L12 FePd₃ was studied in AM05, where its lattice parameter along the a axis equals 3.822 angstrom. In the lab, FePd3 (Pm-3m) shows a = 3.855 Å (Cu3Au type, X-ray diffraction). face-centered cubic metallic rhodium was studied in PBE+D3, where its lattice parameter along the a axis equals 3.793 angstrom. Experimentally, it has a = 3.8 Å (fcc). Pd₂Al in No. 62 was studied in DFT-PBEsol, where its lattice parameter along the a axis equals 5.387 angstrom, its unit-cell edge length b equals 4.051 angstrom and its lattice parameter c equals 7.778 angstrom. NaCl-type lithium bromide was studied in PBE0, where its lattice parameter along the a axis equals 5.481 angstrom. Experiment gives it a = 5.5 Å (rock-salt, powder X-ray diffraction). ZnCr2Se4 in Fd-3m was studied in PBE+U, where its lattice parameter along the a axis equals 10.675 angstrom. Measurements on ZnCr2Se4 (Fd-3m) find a = 10.486 Å (cubic spinel, 50 K, synchrotron X-ray powder diffraction). delafossite LaCuO2 in R-3m was studied in DFT-PBE, where its lattice parameter along the a axis equals 3.866 angstrom and its lattice parameter c equals 17.031 angstrom. In the lab, it shows a = 3.833, c = 17.092 Å (delafossite). Within OFR2, rhombohedral bismuth triselenide in No. 166 is found to have a lattice parameter along the a axis of 4.127 angstrom and a lattice parameter c of 29.168 angstrom. Experimentally, it has a = 4.14, c = 28.59 Å. θ-Fe₄Al₁₃ in No. 12 was studied in r2SCANh, where its lattice parameter along the a axis equals 15.347 angstrom, its unit-cell edge length b equals 8.075 angstrom, its lattice parameter c equals 12.386 angstrom and its ∠(a, c) equals 107.80 °. Experimentally, Fe4Al13 (C2/m) has a = 15.495, b = 8.084, c = 12.491 Å (monoclinic, powder XRD, on the paper's own axes). Within BLYP, rubidium tetrachloroaurate(III) in No. 15 is found to have a lattice parameter along the a axis of 13.148 angstrom, a unit-cell edge length b of 6.181 angstrom, a lattice parameter c of 10.843 angstrom and a ∠(a, c) of 102.89 °. Measurements on RbAuCl4 (C2/c) find b = 5.902 Å (crystal structure determination, on the paper's own axes). double perovskite Cs₂TlAgBr₆ was studied in hybrid DFT (HSE06), where its lattice parameter along the a axis equals 11.228 angstrom. In experiments on it, a = 11.08 Å. Tb₄GaSbS₉ in No. 41 was studied in DFT (r2SCAN), where its lattice parameter along the a axis equals 13.535 angstrom, its unit-cell edge length b equals 13.895 angstrom and its lattice parameter c equals 14.151 angstrom. As measured, it has a = 13.53, b = 13.85, c = 14.05 Å (293 K, diffraction, on the paper's own axes). Within DFT (r2SCAN), hexagonal perovskite Ba₅Ta₄O₁₅ is found to have a lattice parameter along the a axis of 5.812 angstrom and a lattice parameter c of 11.887 angstrom. As measured, it has a = 5.79, c = 11.802 Å (powder XRD). Cs₂ZnGe₃S₈ in No. 14 was studied in DFT (LDA), where its lattice parameter along the a axis equals 7.120 angstrom, its unit-cell edge length b equals 16.661 angstrom, its lattice parameter c equals 14.255 angstrom and its ∠(a, c) equals 123.33 °. Within r2SCAN0, Rh₂FeSn in No. 139 is found to have a lattice parameter along the a axis of 4.145 angstrom and a lattice parameter c of 6.858 angstrom. In experiments on it, a = 4.15, c = 6.912 Å (tetragonally distorted Heusler, 293 K). Within r2SCAN+D4, L12 CoPt₃ is found to have a lattice parameter along the a axis of 3.860 angstrom. Measurements on CoPt3 (Pm-3m) find a = 3.84 Å (L1_2). Within DFT (r2SCAN), RTP in No. 33 is found to have a lattice parameter along the a axis of 12.976 angstrom, a unit-cell edge length b of 6.524 angstrom and a lattice parameter c of 10.545 angstrom. Measurements on it find a = 12.963, b = 6.503, c = 10.562 Å (293 K, diffraction, on the paper's own axes).